First-principles data

At the DFT (PBEsol) level, an ordered Ge0.5Si0.5O2(100) slab (P-421m) (4.4 Å film) shows an EA of 4.18 eV. At the DFT (PBE) level, M-type LuTaO4 (C2/c) shows a formation energy of -3.28 eV atom⁻¹. According to DFT (PBE), a CaMnSi(100) slab (P4/nmm) (3.9 Å film) has an avg. NN distance r_NN of 2.558 Å, a geometric slab thickness excluding atomic radii of 2.347 Å and a shortest interatomic contact of 2.388 Å. According to r2SCAN+D3(BJ)-ATM, a neutral Li interstitial in Mg3Zn2O5 (R-3m) (40-atom cell) has a computed largest energy gap near the Fermi level of 3.024 eV and a computed E_LUMO − E_HOMO of 0.000 eV. According to DFT (PBE), MgZn2O3 (Imm2) has a cell volume per atom of 12.3 Å³/atom. At the PBE+D3(BJ) level, Sb4SeS3I4 (Pm) shows a cell volume per atom of 29.3 Å³/atom. According to DFT (LDA), Fe3Ni2 (Immm) has a net spin moment of 1.60 Bohr magnetons per atom. As measured, Fe0.6Ni0.4 (alloy, Fm-3m) has a saturation moment per atom of 1.8 μB (experimental value quoted from Swartzendruber et al.). At the DFT (r2SCAN) level, α-quartz BeF2 shows a lattice constant c of 5.135 Å. Experimentally, it has a = 4.75, c = 5.188 Å (quartz type). According to PBE+D3(BJ), a zincblende AlN(110) slab (9.2 Å film) (remark: doubtful: it includes the strain energy of another functional's geometry) has a surface formation energy of 2.78 J m-2. According to DFT (PBEsol), the neutral Te vacancy (VTe) in ordered CdTe0.5Se0.5 (C222) (under -3.6% of biaxial strain in the (110) plane ({100} on the underlying cubic axes), 32-atom cell) has a mean outward NN displacement Δr around the defect of -0.633 Å and a largest host-atom relaxation distance of 0.634 Å. According to SevenNet-0 (machine-learned potential), a S dopant on a N site (SN) (site 3 of 8) in ordered Ge0.5Si2.5N4 (Pm) (1 in 16) has an energy of substitution of 3.13 eV. According to PW91, a tetragonal rutile VO2(100) slab (4.5 Å film) has a computed band gap of 0.00 eV. Experimentally, bulk VO2 (monoclinic, P21/c) has a band gap of 0.7 eV (low-temperature semiconducting phase).